Calculated properties

r²SCAN run on Co2TiSi in P4/mmm finished: volume = 12 Å^3/atom
r²SCAN run on tantalum beryllium boride Ta3BeB5 in R32 finished: volume = 9 Å^3/atom
r²SCAN run on Si9O4N6 in P21 finished: volume = 13 Å^3/atom
HSE06 run on ScBO3 in C2/c finished: volume = 9 Å^3/atom; vs measured: ScBO3 (R-3c): volume = 9.93 Å³/atom (diffraction)
r²SCAN run on rhodium cobalt silicide Rh2CoSi in Fm-3m finished: volume = 13 Å^3/atom
SCAN run on barium zinc germanide Ba4Zn4Ge19 in R3c finished: volume = 23 Å^3/atom
r²SCAN run on ordered NiGe0.5Si1.5 in P-4m2 finished: volume = 14 Å^3/atom
r²SCAN run on Ac2O2S in P-3m1 finished: volume = 22 Å^3/atom
r²SCAN run on Ba2Sc8Ni7Sb8S2 in P-4m2 finished: volume = 21 Å^3/atom
r²SCAN+rVV10 run on CsBa20O20 in P1 finished: volume = 22 Å^3/atom
revTPSS run on niobium molybdenum boride NbMo3B5 in Cmcm finished: volume = 10 Å^3/atom
HSE06+D3 run on cesium zinc aluminum telluride CsZn2AlTe4 in C2221 finished: volume = 31 Å^3/atom